| formula | symmetry | system | functional | result | experiment |
|---|---|---|---|---|---|
| Ba3HfTi2O9 | Pmm2 | +1.6% uniaxial strain along [010] | r2SCAN | average volume per atom 13.6 Å^3/atom | - |
| CsBiF4 | R-3m | at 6 GPa | rev-vdW-DF2 | conduction-band effective mass 1.26 m_0 | - |
| Cl2SeSi | C2/m | - | rev-vdW-DF2 | ρ 3.193 g/cc; average distance from each atom to its closest neighbor 2.223 Å; lattice parameter along the a axis 14.56 Å; b 3.139 Å; c-axis lattice parameter 9.070 Å; lattice angle β of the conventional cell 116.8 degrees | - |
| moschelite (HgI) | I4/mmm | - | GLLB-SC | calculated energy gap 2.34 eV | band gap 2.37 eV (at 300 K, by optical absorption, on a single crystal) |
| AsIMg2 | R3m | +3% equibiaxial strain in (0001), other strain components zero | PBEsol | strain energy per atom 14.11 meV per atom; average in-plane stress (σ_xx + σ_yy)/2 (tensile > 0) 2.268 GPa | - |
| La2O3 | P-3m1 | +2.4% biaxial strain parallel to (10-10) | r2SCAN+D4 | average volume per atom 16.7 Å^3/atom | unstrained La2O3 (Ia-3): volume 18.62 Å³/atom (diffraction) |
| Al2Hf3N2Zr3 | Amm2 | +3.6% equibiaxial strain in (100), other strain components zero | PBE | electronic DOS in a window of about ±0.2 eV centered on the Fermi energy 0.519 states/eV per atom | - |
| Al5Co2MnNiPt | Pm | - | TPSS | electronic DOS in a window of about ±0.2 eV centered on the Fermi energy 0.467 states/eV per atom; near-E_F spin polarization -13.28 %; largest single-site spin moment (m_max) 1.229 Bohr magnetons | - |
| PtS2 | - | sheet, on the lattice of PtSe2 | HSEsol | calculated E_g (direct) 2.142 eV | - |
| epsilon-FeSi | P213 | +0.5% biaxial strain in the (111) plane | PBE | lattice parameter along the a axis 4.459 Å; ρ 6.290 g/cc; average distance from each atom to its closest neighbor 2.281 Å; minimum first-shell distance around Si 2.273 Å; first-shell Si bond distance (max.) 2.774 Å; perpendicular strain ε_⊥ along the (111) normal -0.270 % | unstrained FeSi (P213): a = 4.483 Å, density 6.17 g/cm³ |
| Ag3Ir3Mo2W4 | Pm | -1% biaxial strain parallel to (001) | PBEsol | average volume per atom 15.0 Å^3/atom | - |
| YPaO4 | I41/amd | - | HSE06 | calculated energy gap 4.49 eV | - |